{"formula": "triclinic Y4SbO16P3", "sg": "P1", "case": "nonmagnetic calculation", "xc": "r2SCAN meta-GGA", "atomic volume [A^3/atom]": 11.9}
{"formula": "Ag2HgGeTe4", "sg": "I-4", "xc": "r2SCAN meta-GGA", "atomic volume [A^3/atom]": 32.3}
{"formula": "tetragonal Ag5MgSr", "sg": "I-4m2", "xc": "r2SCAN meta-GGA", "atomic volume [A^3/atom]": 20.7}
{"formula": "CuRh2Te4", "sg": "Fd-3m", "xc": "r2SCAN meta-GGA", "atomic volume [A^3/atom]": 23.9}
{"formula": "tetragonal Au8Mn", "sg": "I4/mmm", "xc": "r2SCAN meta-GGA", "atomic volume [A^3/atom]": 17.3}
{"formula": "cubic NaB6", "sg": "Pm-3m", "xc": "r2SCAN meta-GGA", "atomic volume [A^3/atom]": 10.2}
{"formula": "monoclinic Ga24In7AsO48", "sg": "Cm", "xc": "B3LYP", "atomic volume [A^3/atom]": 12.3}
{"formula": "orthorhombic Ni5CaAs2", "sg": "Immm", "xc": "r2SCAN meta-GGA", "atomic volume [A^3/atom]": 13.9}
{"formula": "LiAlO2", "sg": "I-42d", "xc": "HSE06 hybrid DFT", "atomic volume [A^3/atom]": 10.1, "observed": "LiAlO2 (P41212): volume 10.52 Å³/atom (diffraction)"}
{"formula": "orthorhombic Ag3Pt7", "sg": "Amm2", "xc": "r2SCAN meta-GGA", "atomic volume [A^3/atom]": 15.8}
{"formula": "rhombohedral NiTlF6", "sg": "R-3", "xc": "r²SCAN+rVV10", "atomic volume [A^3/atom]": 12.7}
{"formula": "orthorhombic Zr3SiO", "sg": "Cmcm", "xc": "DFT (PBEsol)", "atomic volume [A^3/atom]": 16.1}
{"formula": "lisiguangite (PtCuBiS3)", "xc": "r2SCAN meta-GGA", "atomic volume [A^3/atom]": 20.2, "observed": "volume 20.32 Å³/atom (diffraction)"}
{"formula": "rhombohedral CoFe14Mn", "sg": "R3m", "xc": "r2SCAN meta-GGA", "atomic volume [A^3/atom]": 11.8}
{"formula": "tetragonal SnGa5Ti4", "sg": "P4/m", "xc": "r2SCAN meta-GGA", "atomic volume [A^3/atom]": 16.2}
{"formula": "cubic TiHfBa2O6", "sg": "Fm-3m", "xc": "r2SCAN meta-GGA", "atomic volume [A^3/atom]": 13.6}